Compound & Space group & System & Method & Harmonic mean of the directional hole effective masses [m0] & measured \\
\hline
rutile tin dioxide & P4_2/mnm & -1.5% biaxial strain parallel to (001) & mBJ & 1.753 & - \\
zinc telluride & - & - & optB86b-vdW & 0.176 & hole mass 0.6 m_e (zinc blende, single value) \\
rutile germanium dioxide & P4_2/mnm & at 8 GPa & PBE+D3 & 1.296 & - \\
indium phosphide & - & at 2 GPa & DFT-r2SCAN & 0.177 & InP (sphalerite, F-43m) at ambient pressure: hole mass 0.4 m_e \\
CaMg2Bi2 & P-3m1 & - & DFT-PBE & 0.083 & hole mass 0.46 m_e (single crystal, density-of-states mass from room-temperature Seebeck and Hall data) \\
NaCl-type calcium sulfide & - & - & r2SCAN+rVV10 & 0.515 & - \\
tetragonal CsAuCl3 perovskite & - & - & r2SCAN+D4 & 0.203 & - \\
β-cristobalite silica & I-42d & - & DFT-r2SCAN & 3.165 & - \\